DFT-PBE gives rock-salt ScBi (Fm-3m) a D(E) averaged from about 0.2 eV below to about 0.2 eV above EF of 0.199 states/eV per atom and an average band velocity magnitude at EF of 6.046 10⁵ m/s.

DFT (LDA) gives InBa2SbS5 (Cmc21) (lattice parameters set to Ba2InSbSe5 values) a theoretical E_gap of 0.92 eV.

PET-OMAD-S (machine-learned potential) predicts that V2Ti5C2N5 (R3m) ((0001) biaxial strain, ε = +1.5%) has a volume per atom of 9.3 A^3/atom.

GFN1-xTB (tight binding) predicts that Ge3C (P-4m2) has a lowest q = 0 optical phonon frequency ν_opt (minus sign if imaginary) of 77.81 cm⁻¹.

PBE+rVV10L predicts that ordered AlP0.5As0.5 (C2) (remark: doubtful: it includes the strain energy of another functional's geometry) has a formation energy from the elements of -0.52 eV/atom.

WC gives BaAl4 (I4/mmm) (at 4 GPa) a D(E) averaged from about 0.2 eV below to about 0.2 eV above EF of 0.262 states/eV per atom.

DFT-PBE gives GaKF4 (I4/mcm) (remark: doubtful) a harmonic mean of the directional hole effective masses of 6.346 m_0.

PET-OMat-S (machine-learned potential) gives GaNi3Li2 (R-3m) a volume per atom of 13.1 A^3/atom.

DFT-PBE gives Ti2LaNaO6 (Fm-3m) (remark: doubtful) a me* of 0.58 m_0.

PET-OMAD-S (machine-learned potential) predicts that K2NiF4-type ZrBa2S4 ((001) biaxial strain, ε = -1%) has a volume per atom of 26.7 A^3/atom.

GW (G0W0@PBE) predicts that ordered W0.5Mo0.5Se2 (P-6m2) ((0001) biaxial strain, ε = +0.5%) has a theoretical E_gap of 1.17 eV. In the lab, W0.5Mo0.5Se2 (monolayer, P63/mmc) shows an optical gap of 1.65 eV (monolayer, 12 K, photoluminescence).

PET-OMAD-S (machine-learned potential) gives MgGeN2 (R3m) ((0001) biaxial strain, ε = -2%) (remark: without LO-TO splitting) a top zone-centre optical mode of 841 cm⁻¹.